DFT results

palladium pyrophosphate (Pd₂P₂O₇) (P-31m, no. 162) | HSE06 | calculated band gap Eg 3.18 eV
Cu1 Ni1 S4 (P2₁/c, no. 14) | r2SCAN+rVV10 | calculated band gap Eg 0.00 eV
Ag1 Rh2 Zr6 (I4/mcm, no. 140) | r2SCAN | incompressibility 128 GPa
Al3 Cd1 P3 Se1 (P3m1, no. 156) | r2SCAN+rVV10 | volume 22.0 Å^3/atom
C4S6 (P21/c) | r2SCAN+D4 | ΔEf 0.32 eV per atom
reidite (zirconium silicate) (I4₁/a, no. 88) | PBE0 | calculated direct gap Eg^dir 6.92 eV | density 5.19 g/cm3 | energy relative to competing phases 76 meV atom⁻¹; vs measured: density = 5.19 g/cm³ (scheelite type)
Bi3 Ni2 O9 Ta1 (P-3m1, no. 164) | r2SCAN+U | net magnetic moment μ 0.00 μB/atom
Ar1 C1 Cl2 Cr2 (P-3m1, no. 164) | r2SCAN+rVV10 | volume 17.0 Å^3/atom
K2 Mg1 Se4 Ti1 (Fddd, no. 70) | PBE | volume 32.8 Å^3/atom
Ba1 Nb1 O6 Sr1 Y1 (F-43m, no. 216) | G0W0 from r2SCAN | minimum over k of Ec(k) − Ev(k) in r2SCAN-based G0W0 4.97 eV | minimum direct gap minus fundamental gap from G0W0 on top of r2SCAN 0.00 eV
cesium hexachloroiridate(IV) (Cs₂IrCl₆) (I4/mmm, no. 139) | r2SCAN | net magnetic moment μ 0.00 μB/atom
Lu1 O6 Sb1 Sr2 (R-3, no. 148) | DD-r2SCANH with spin-orbit coupling | calculated band gap Eg 6.90 eV
CaMg2Mn6P6 (R-3) | r2SCAN+rVV10 | density 3.73 g/cm3 | energy relative to competing phases 29 meV atom⁻¹ | cohesive energy per atom 3.94 eV per atom
Gd1 Ge2 Ni1 (Cmcm, no. 63) | r2SCAN | volume 17.8 Å^3/atom
Cs3FeCl5 (Cmcm) | r2SCAN+U+rVV10 | largest local moment 3.56 μB | μ_0M_s 0.00 T | ferromagnetic stabilization energy relative to the lowest competing magnetic order -2 meV per magnetic atom
Al1 Ge2 La2 (Immm, no. 71) | PBEsol | density 6.30 g/cm3 | DOS at the Fermi level 1.02 per eV per atom
Bi1 Br6 Cs1 Pb1 (P2₁, no. 4), gap: HSE06, wavelength: 589, thickness: 500 | r2SCAN+rVV10 | calculated Kane parameter Ep for the transition across the lowest direct bandgap 0.64 eV
CeAu6Sb (Fm-3m) | r2SCAN | ΔEf -0.12 eV per atom
Li5Nd4LuSe2S8 (P-1) | HSE06 (remark: 4f levels left out) | calculated direct gap Eg^dir 2.95 eV | calculated Eg (with SOC) 2.49 eV
Hg1 K2 Sn1 Te4 (I-42m, no. 121) | HSE06 | calculated band gap Eg 1.18 eV
mercuric fluoride (HgF₂) (Pnma, no. 62), start: r²SCAN | G0W0 from r2SCAN | minimum over k of Ec(k) − Ev(k) in r2SCAN-based G0W0 3.20 eV | minimum direct gap minus fundamental gap from G0W0 on top of r2SCAN 0.00 eV
B1 F2 Li3 (P-6m2, no. 187) | r2SCAN+rVV10 | density 2.07 g/cm3 | energy relative to competing phases 153 meV atom⁻¹ | cohesive energy per atom 4.21 eV per atom
orthorhombic TiNiSi | r2SCANh | volume 12.8 Å^3/atom; vs measured: volume = 13.19 Å³/atom (diffraction)
Bi1 Cs1 F7 In1 (Amm2, no. 38) | HSE06 | ΔEf -2.63 eV per atom